Hg3Li (P63/mmc): calculated and measured properties

### Lattice constant a
| source | value | notes |
|---|---|---|
| LDA | 6.151 Å | calculated |
| PBE | 6.589 Å | calculated |
| r²SCAN | 6.457 Å | calculated |
| PBEsol | 6.243 Å | calculated |
| lab | 6.24 Å | hexagonal |

### Band gap
| source | value | notes |
|---|---|---|
| LDA (VWN) | 0.00 eV | calculated |
| r²SCAN+rVV10 | 0.00 eV | calculated |
| r²SCAN+D3(BJ) | 0.00 eV | calculated |
| optB86b-vdW | 0.00 eV | calculated |
| r²SCAN | 0.00 eV | calculated |
| WC | 0.00 eV | calculated |
| vdW-DF-cx | 0.00 eV | calculated |
| PBE | 0.00 eV | calculated |
| PBEsol | 0.00 eV | calculated |
| rev-vdW-DF2 | 0.00 eV | calculated |
| LDA | 0.00 eV | calculated |
| lab | 0 eV | DO_19, a metal, no gap |

### Formation energy
| source | value | notes |
|---|---|---|
| SevenNet-0 (machine-learned potential) | -0.188 eV/atom | calculated |
| r²SCAN | -0.204 eV/atom | calculated |
| PBEsol | -0.266 eV/atom | calculated |
| r²SCAN+rVV10 | -0.213 eV/atom | calculated |
| PET-OMAD-S (machine-learned potential) | -0.269 eV/atom | calculated |
| MACE-MPA-0 (machine-learned potential) | -0.191 eV/atom | calculated |
| PBE | -0.211 eV/atom | calculated |
| lab | -112.1 kJ/mol, or -0.2905 eV/atom | formation enthalpy, 291 K, thermochemical data quoted from Bichowsky and Rossini |

### Superconducting temperature
| source | value | notes |
|---|---|---|
| isotropic Eliashberg theory in PBEsol | 1.6 K | calculated |
| anisotropic Eliashberg theory in PBEsol | 1.7 K | calculated |
| lab | 1.7 K | DO_19 |

### Lattice constant c
| source | value | notes |
|---|---|---|
| PBEsol | 4.782 Å | calculated |
| r²SCAN | 4.783 Å | calculated |
| LDA | 4.664 Å | calculated |
| PBE | 4.795 Å | calculated |
| lab | 4.79 Å | Ni3Sn type |
| lab | 4.804 Å | Ni3Sn type, hexagonal |
| lab | 4.794 Å | hexagonal |
| lab | 4.8 Å | - |